DFT results

formula, space group, system, functional, volume per atom [Å³ per atom], experimental value
Bi2SnSe2Te2, R3m, -0.8% (0001) biaxial strain, r2SCAN+rVV10, 31, -
In2Sc6CN, Fm-3m, -, DFT (LDA), 17, -
InAg5Ca, I-4m2, -, BEEF-vdW, 22, -
CuSbS4, C2/c, -, r2SCAN+D3(BJ), 25, -
InGa3N3As, P3m1, -, MACE-MPA-0 (machine-learned potential), 17, -
SnY2Se4, C2/m, -, DFT-r2SCAN, 30, -
AuCuBa2, R3m, -, r2SCAN+SOC, 38, -
scheelite-type barium tungsten oxide, -, -, r2SCAN+rVV10, 17, -
PbInNa2, F-43m, -, DFT-PBEsol, 27, -
double perovskite strontium aluminum tantalate, -, P = 2.5 GPa, DFT-HSE06, 12, -
ZnSrSeO5, C2/c, -, PET-OMat-S (machine-learned potential), 13, -
Sr2Ba2AsSbBr2, P2/m, -, DFT-PBEsol, 37, -
PbHg4Se4Te, Imm2, -, MACE-MPA-0 (machine-learned potential), 34, -
Al2YSi2, C2/m, -, DFT-PBEsol, 18, Al2YSi2 (P-3m1): volume = 20.06 Å³/atom (diffraction)
Mo2TiN, P4/nmm, -, SCAN, 13, -
ordered Si0.5Sn0.5, P-6m2, P = 2 GPa, DFT-r2SCAN, 26, -